Simulation summary

## Al3PtTi2 (P6_3/mmc), under biaxial strain of +3% in the (0001) plane, other dimensions fixed
PBEsol results
remark: doubtful
E_strain: 25.19 meV/atom

## LiBC4N4 (P-43m)
WC results
average volume per atom: 17.1 Å³/atom

## Co2Rh3Ru (P3m1)
mTASK results
density of states within about 0.2 eV of the Fermi energy: 0.983 states/eV per atom
spin polarization near EF: -17.24 %
highest spin magnetic moment among all atomic sites: 2.160 μB

## Pd3NiGe4 (Pm)
SevenNet-l3i5 (machine-learned potential) results
softest optical mode frequency at q = 0 (negative if unstable): 68.04 cm^-1

## AuZr4AsO2 (P-6m2)
r2SCAN results
mass density: 8.542 g/cm3
nearest-neighbor distance averaged over all atoms: 2.430 Å
lattice parameter along the a axis: 3.446 Å
cell length c: 12.64 Å
average Zr-site bond length (3 nearest neighbors): 2.318 Å

## Al4B3P3As4 (R3m)
SCAN results
directional harmonic mean hole mass ⟨1/mh*⟩⁻¹: 0.297 m_0

## Ag2S3 (R-3m), external pressure of 2.5 GPa
rVV10 results
density of states within about 0.2 eV of the Fermi energy: 0.500 states/eV per atom

## AlCuBr4 (I-4)
PET-MAD-S 1.6 (machine-learned potential) results
remark: without LO-TO splitting
highest Γ-point phonon frequency: 381 cm^-1

## SnGd2LaO (P4/mmm)
PBEsol results
remark: not the ground state
density of states within about 0.2 eV of the Fermi energy: 1.209 states/eV per atom
spin polarization near EF: -24.47 %
highest spin magnetic moment among all atomic sites: 6.794 μB

## Ni5Fe3 (R-3m)
PBEsol results
density of states within about 0.2 eV of the Fermi energy: 0.887 states/eV per atom
spin polarization near EF: -48.20 %
highest spin magnetic moment among all atomic sites: 2.486 μB

## wurtzite InAs, +1.6% isotropic strain within the (10-10) plane
PBEsol results
average volume per atom: 28.6 Å³/atom
experiment: unstrained InAs (F-43m): volume 27.79 Å³/atom (diffraction)

## matlockite-type GdOCl
HSE06 results
remark: doubtful: it includes the strain energy of another functional's geometry
formation energy: -3.20 eV atom⁻¹
experiment: formation enthalpy -980.7 kJ/mol (powder, average of published experimental values)

## Ni6Sc2B (Fm-3m), +2.4% strain along [110], no Poisson relaxation
r2SCAN results
nearest-neighbor distance averaged over all atoms: 2.127 Å
minimum first-shell distance around Sc: 2.658 Å
d_max from Sc to its first coordination shell: 2.720 Å

## MoHf4C2N3 (I4mm)
PBEsol results
remark: without LO-TO splitting
highest Γ-point phonon frequency: 705 cm^-1

## SnPdCuAg (Pmmm)
r2SCAN results
lattice parameter along the a axis: 3.748 Å
b: 4.086 Å
cell length c: 4.240 Å
mass density: 10.14 g/cm3
nearest-neighbor distance averaged over all atoms: 2.772 Å

## C6H4F8N2O6 (P-1)
rVV10 results
average volume per atom: 10.5 Å³/atom
experiment: volume 11.69 Å³/atom (293 K, diffraction)